Simulation summary

MnBiSbS4, nanosheet; PBEsol; electron affinity 4.9 eV
Co3Ni2Si10 [Immm, orthorhombic], -3% (100) biaxial strain; PBE; longest distance from Si to its first shell of neighbours 2.686 Å; strain normal to the (100) plane 2.321 %
AuAlSe2, sheet, +3% biaxial strain in its plane; RPBE (remark: doubtful); ionization energy 5.3 eV
FeNi3 [Cmmm, orthorhombic]; PET-OMat-S (machine-learned potential); volume 11 Å³ per atom; vs lab value: FeNi3 (Pm-3m): volume = 11.14 Å³/atom (diffraction)
Zn2Sn2C3 [R3m, rhombohedral], in the Cd2Sn2C3 lattice; PBEsol; mean distance to the nearest neighbour 2.194 Å; mean distance from the Zn site to its first shell of neighbours 2.322 Å
A15 V3Si [Pm-3n], +1% biaxial strain in the (001) plane; PBE; volume 13 Å³ per atom; vs lab value: unstrained V3Si (Pm-3n): volume = 13.24 Å³/atom (diffraction)
Au2NiAg [F-43m, cubic], in the Cu2NiAg lattice; PBEsol; calculated band gap 0.0 eV
BiSbS2I2 [Pmn21, orthorhombic], +1% [100] uniaxial strain; HSE06+D3(BJ); calculated band gap 2.3 eV
MgCdZn6S8 [P-42m]; HSE06@PBE; calculated smallest direct gap 3.022 eV
ZnP4 [P41212, tetragonal]; PET-OMat-S (machine-learned potential); formation energy -0.1 eV per atom
BaNi2Sn2 [P21/m, monoclinic]; PBE; formation energy -0.4 eV per atom
cubic pyrochlore AgSbO3; PBE; lattice constant a 10.43 Å; density 6.501 g/cm³; mean distance to the nearest neighbour 2.122 Å; vs lab value: a = 10.23 Å (cubic)
BAl2N3 [P3m1, trigonal]; PET-OMAD-S (machine-learned potential); volume 9 Å³ per atom
marcasite-type RuP2, at a pressure of 4 GPa; r2SCAN; volume 14 Å³ per atom; vs lab value: RuP2 (Pnnm) at ambient pressure: volume = 14.42 Å³/atom (diffraction)
SrCaNi5Zn5 [Cmm2, orthorhombic], -3% [100] uniaxial strain; TPSS; volume 15 Å³ per atom
ordered Hf0.5Zr0.5VS4 [P2/m, monoclinic], ferromagnetic (001) planes stacked antiferromagnetically; r²SCAN+rVV10; magnetic moment 0.0 μB per atom
HfMoCo2Si2 [Pmn21, orthorhombic], in the TiMoCo2Si2 lattice; PBE; density of states within about 0.4 eV of the Fermi level 0.580 states/eV per atom
NbS2 [P-3m1, trigonal]; r²SCAN+rVV10; density of states within about 0.2 eV of the Fermi level 0.593 states/eV per atom; mean Fermi velocity 4.540 10⁵ m/s
Hg5ZnS5Se [P2]; PBEsol; mean distance from the Hg site to its 4 nearest neighbours 2.569 Å
ordered Ga0.5In0.5N [P3m1, trigonal], at a pressure of 0.5 GPa; vdW-DF2; lowest optical phonon at the zone centre (negative if imaginary) 102.8 cm⁻¹
FeCoPdIr [Pmmm, orthorhombic]; SevenNet-0 (machine-learned potential); bulk modulus 156 GPa
AgVTe2 [R-3m, rhombohedral]; PET-OMat-S (machine-learned potential) (remark: not the ground state); elastic constant C44 9.46 GPa; Poisson's ratio (Hill average) 0.422; longitudinal speed of sound in a polycrystal 2.925 km/s; transverse speed of sound in a polycrystal 1.074 km/s; elastic Debye temperature 125.5 K
AsP3 [Cm, monoclinic]; rVV10; volume 21 Å³ per atom
YSc2N3 [P-3m1], at 12 GPa; PBE; volume 12 Å³ per atom
Mg4Rh6Co3Pd [P63/mmc]; PBE; magnetic moment 0.7 μB per atom
ordered Cd0.6Zn0.4S0.6Se0.4 [R3m, rhombohedral]; PBEsol; hole mass (harmonic mean over directions) 0.247 m_e
ordered InP0.25As0.75 [P3m1, trigonal]; GFN1-xTB (tight binding); shear modulus (Hill average) 16.73 GPa; Young's modulus (Hill average) 45.68 GPa; elastic constant C11 79.95 GPa; elastic constant C12 46.14 GPa; elastic constant C13 38.90 GPa; elastic constant C33 100.6 GPa
Ba4P2FCl [C2/m, monoclinic], +1% biaxial (010) strain at constant perpendicular cell length; PBEsol; energy relative to the unstrained cell 1.104 meV/atom; mean in-plane stress, positive in tension 0.627 GPa
TaSi3C2Ge2 [Cm]; PBEsol (remark: doubtful: it includes the strain energy of another functional's geometry); formation energy 0.1 eV per atom
WTe2, nanosheet, uniaxial strain of +0.8% in the sheet plane, transverse to the shortest primitive vector; RPBE; electron affinity 3.4 eV
Ruddlesden-Popper Sr2ZrO4, at a pressure of 4 GPa; PBE; lattice constant a 4.106 Å; lattice constant c 12.68 Å; density 5.135 g/cm³; mean distance to the nearest neighbour 2.158 Å; mean distance from the Zr site to its 6 nearest neighbours 2.071 Å
ordered Sn0.5Si0.5O2 [P21, monoclinic]; PBEsol; mean distance from the Sn site to its 4 nearest neighbours 2.011 Å